Computed values

Formula; Space group; experiment; Functional; Remark; Result
KTmS2; R-3m, no. 166; volume 24.92 Å³/atom (293 K, diffraction); r2SCAN; -; volume 25.3 Å³ per atom
barium orthovanadate (Ba3V2O8); C2/m, no. 12; -; r2SCAN; doubtful: two programs disagree under PBEsol; electron effective mass 2.17 electron masses